InGa2AlAs4 (space group I-4), on the lattice of InGa2AlP4 | DFT-LDA | calculated direct gap Eg,dir 1.194 eV
InGa6Sb7 (space group R3, #146) | HSE06 hybrid DFT | calculated direct gap Eg,dir 0.632 eV | mh* (harmonic average over directions) 0.074 m₀
MgHgZnSe3 (space group Imm2, #44) | GGA-PBEsol | calculated direct gap Eg,dir 0.650 eV
Pb2Hf2ZrO8 (space group C2/m, #12) | PBE0 | calculated direct gap Eg,dir 5.474 eV
ordered In0.4Ga0.6As (space group Imm2, #44), +1% biaxial strain in the (001) plane | HSE06 hybrid DFT | calculated direct gap Eg,dir 0.722 eV [measured: In0.4Ga0.6As (alloy, F-43m): band gap 0.9 eV (polycrystal, direct, n-type, extrapolated to 0 K, optical absorption)]
ordered Sn0.3Ge0.4Si0.3 (space group Imm2, #44), -0.75% biaxial strain in the (001) plane | HSE06 hybrid DFT | calculated direct gap Eg,dir 0.799 eV | energy relative to the unstrained structure 1.153 meV per atom | average in-plane stress (tensile positive) -0.947 GPa
Mg3Hg3Se4Te2 (space group P3m1, #156), at 3 GPa | HSE06 hybrid DFT | calculated direct gap Eg,dir 0.453 eV
CaAl2Bi2 (space group P63/mmc, #194) | HSE12 | calculated direct gap Eg,dir 0.286 eV
MoSe2 (space group P-6m2, #187), at 2 GPa | GFN1-xTB (tight binding) (remark: doubtful: it relaxed to a cell whose proportions differ from the given one's by over 8%) | calculated direct gap Eg,dir 1.253 eV [measured: MoSe2 (P63/mmc) at ambient pressure: smallest direct gap 1.55 eV (single crystal, 300 K, A exciton transition energy, exciton binding not added, piezoreflectance)]
Ba2BiSbO6 (space group R-3), +1% biaxial strain in the (0001) plane, other dimensions held | AM05 | calculated direct gap Eg,dir 2.610 eV
Ba3P2O8 (space group R-3m, #166) | HSE06 hybrid DFT | calculated direct gap Eg,dir 7.069 eV
NaYbO2 (space group R-3m) | DD-RSH-CAM (remark: 4f levels left out) | calculated direct gap Eg,dir 7.485 eV [measured: band gap 4.5 eV (optical absorption)]
C12H10O2 (space group P21/c, #14) | HSE06+D3 | calculated direct gap Eg,dir 3.374 eV
ordered Ga0.375Al0.625N (space group Pm, #6), Pm order with 50% unlike pairs | rev-vdW-DF2 | calculated direct gap Eg,dir 3.251 eV
ordered In0.75Al0.25P0.5Sb0.5 (space group Cm, #8) | LAK | calculated direct gap Eg,dir 0.797 eV
gamma-SeO2, +5.4% shear strain between [001] and [100] | HSE06+D3(BJ) | calculated direct gap Eg,dir 5.258 eV